{"compound": "AgPbOBr", "space_group": "P4/nmm", "method": "HSE", "calculated smallest direct gap [eV]": 1.179}
{"compound": "hexagonal delafossite ScCuO₂", "method": "AM05", "calculated smallest direct gap [eV]": 2.371, "experiment": "ScCuO2 (3-layer polytype, R-3m): optical gap = 3.88 eV (powder, UV-vis absorption spectra)"}
{"compound": "tetragonal InAl₄As₄Sb", "space_group": "#119", "system": "pressure: 2 GPa", "method": "HSE", "calculated smallest direct gap [eV]": 1.683, "median energy of the optical transitions [eV]": 4.869}
{"compound": "orthorhombic C₅H₃I₂N", "space_group": "#42", "system": "[100] axis strained uniaxially by +1.5%", "method": "LAK", "calculated smallest direct gap [eV]": 3.792}
{"compound": "tetragonal Sr₃AsClBr₂", "space_group": "#123", "system": "(001) biaxial strain, ε = +1%", "method": "WC", "calculated smallest direct gap [eV]": 1.510}
{"compound": "monoclinic In₂Ga₂SSe₅", "space_group": "#8", "method": "vdW-DF-C09", "calculated smallest direct gap [eV]": 0.353}
{"compound": "monoclinic Pb₂CaB₂Se₆", "space_group": "#12", "method": "WC", "calculated smallest direct gap [eV]": 1.009}
{"compound": "tetragonal Cs₂Ba₂AsSb", "space_group": "#99", "method": "M06-2X", "calculated smallest direct gap [eV]": 3.159}